First-principles data

Sn<sub>2</sub>HfS<sub>6</sub> [R-3, No. 148] (external pressure of 0.5 GPa) was studied in r2SCAN+D3(BJ), where its atomic volume equals 22.7 Å^3/atom.
Ga7P4As2Sb [R3m] was studied in DFT-PBEsol, where its c<sub>44</sub> equals 39.10 GPa, its Poisson's ratio from the Hill-averaged bulk and shear moduli equals 0.251, its theoretical Vickers hardness (H<sub>v</sub>, empirical model) equals 6.545 GPa, its aggregate compressional wave velocity V<sub>P</sub> equals 5.225 km s⁻¹, its aggregate shear-wave velocity V<sub>S</sub> equals 3.013 km s⁻¹ and its Debye temperature from elastic wave velocities equals 355.7 K.
Within DFT (LDA), Cu2Ga2Se3Te [C2] (remark: doubtful: it includes the strain energy of another functional's geometry) is found to have an enthalpy of formation of -0.37 eV per atom.
CaH<sub>2</sub> [Fm-3m, No. 225] was studied in PET-OMAD-S (machine-learned potential), where its atomic volume equals 12.7 Å^3/atom. Experimentally, CaH2 (Pnma) has a volume of 11.98 Å³/atom (diffraction).
BiY<sub>2</sub>O<sub>2</sub> [I4/mmm, No. 139] was studied in hybrid DFT (HSE06), where its lowest zone-center optical phonon frequency (negative if imaginary) equals 58.33 1/cm.
Within rVV10, CrRh3 [Pm-3m] is found to have a density of states within about 0.2 eV of the Fermi energy of 1.009 states/eV per atom, an average Fermi velocity of 4.458 10⁵ m/s, a spin polarisation near the Fermi level of 37.77 % and a largest atomic spin magnetic moment of 1.824 μ_B.
ZnPdCa [Imma, No. 74] was studied in r2SCAN+rVV10+SOC, where its calculated band-gap energy equals 0.00 eV.
Within HSE12s, InCu<sub>2</sub>Ba [Pmma, No. 51] is found to have an atomic volume of 24.8 Å^3/atom.